crystal	symmetry	system	theory	remark	result	experiment
RuWAl	P3m1	(11-20) surface plane, 4.2 Å film	DFT (PBE)	-	WF 4.0 eV	-
OsSbSe	P2₁/c	(1 0 0) surface plane, 11.7 Å film	SCAN	doubtful: it includes the strain energy of another functional's geometry	surface formation energy 1.4 J m-2	-
Fe3CoNi4	Pm	-	PET-OMat-S (machine-learned potential)	-	isotropic shear modulus μ (Hill approximation) 100.8 GPa; Hill Young's modulus E_H 250.4 GPa; ω_max(Γ) of the simulation cell 297.6 cm^-1; mixing enthalpy with respect to Amm2 Fe₃Co₅ and Amm2 Fe₃Ni₅ -5.585 meV per atom	-
AuRbIBr₂	P-1	-	DFT (PBEsol)	doubtful	⟨d_NN⟩ for Br 2.453 Å	-
antifluorite potassium sulfide	-	-	DFT (PBEsol)	-	length of lattice vector a 7.343 Å	a = 7.39 Å (fluorite, X-ray diffraction)
NbWO₄	Cmmm	-	r2SCAN meta-GGA	-	DOS near E_F (about ±0.2 eV) 0.478 states/eV per atom	-
InGa2P2Sb	P3m1	neutral Sb vacancy, 24-atom cell	DFT (PBEsol)	-	mean radial displacement of the defect's first coordination shell (positive outward) -0.311 Å; maximum host-atom displacement 0.572 Å	-
WMoO6	Pmn21	sheet, 2 layers	HSE06@PBE	-	calculated E_g^dir 3.774 eV	-
ferroelectric sodium nitrite	-	(0 1 0) surface plane, 10.8 Å film	MS2	-	E_vac − E_CBM 4.2 eV	-
rock-salt indium nitride	Fm-3m	(0 0 1) surface plane, 11.6 Å film	SevenNet-l3i5 (machine-learned potential)	-	surface formation energy 0.6 J m-2	-
Pd₃Gd	Pm-3m	(1 1 1) surface plane, 7.1 Å film	DFT (PBEsol)	-	WF 4.1 eV	-
CoTaSb	F-43m	neutral tantalum self-interstitial (Taᵢ), 24-atom cell	DFT (PBE)	doubtful	DOS near E_F (about ±0.4 eV) 0.578 states/eV per atom	-
ZrTiN2	R-3m	neutral Ti vacancy, 28-atom cell	DFT (PBEsol)	-	DOS near E_F (about ±0.4 eV) 0.282 states/eV per atom	-
parascandolaite (potassium magnesium fluoride)	-	neutral magnesium vacancy (VMg), 40-atom cell	DFT-LDA	-	net spin magnetization integrated over the cell 1.995 μ_B; largest atomic spin magnetic moment 0.245 μ_B	-
AlInCu₂O₄	P-3m1	-	MACE-MPA-0 (machine-learned potential)	-	V/N 12 Å³/atom	-
YKS₂	R-3m	(11-20) surface plane, 10.1 Å film	DFT (PBE)	-	calculated band gap 2.0 eV	YKS2 (R-3m): band gap 4.01 eV (doped, band edge in photoluminescence excitation)
CdI2-type tin diselenide	-	two-dimensional structure, 2 layers	PBE0@PBE	-	calculated E_g^dir 2.245 eV	bulk SnSe2 (CdI2 type (C6), P-3m1): smallest direct gap 1.62 eV (direct transition, optical absorption)
Ni₂RuSi₆	I4/mmm	(1 0 0) surface plane, 3.9 Å film	r2SCAN meta-GGA	-	WF 4.5 eV	-
ordered CdSe₀.₂₅Te₀.₇₅	Cm	(0 1 0) surface plane, 11.5 Å film	DFT (PBE)	-	valence band maximum below the vacuum level 5.4 eV	-
TaTiSi₂	P-6m2	(11-20) surface plane, 8.7 Å film	DFT (PBEsol)	-	WF 3.6 eV	-
AlGa₅Sb₆	Pm	-	DFT-LDA	-	ΔE_f -0.1 eV atom⁻¹	-
Sn₄Ni₃	C2/m	(0 0 1) surface plane, 15.0 Å film	DFT (PBEsol)	-	DOS near E_F (about ±0.2 eV) 0.558 states/eV per atom	-
NiPtGeSi	Pm	platinum-site gallium (GaPt) (next to 2 Ge, 2 Ni, 2 Pt and 4 Si), 1 in 8	DFT (PBE)	-	substitution energy 2.3 eV	-
half-Heusler SnAuSc	F-43m	scandium-site manganese (MnSc), 1 in 8	DFT (PBE)	-	length of lattice vector a 6.504 Å; doped-site bond distance d_avg, averaged over the 4 nearest neighbours 2.806 Å; volume change per atom -0.369 %	-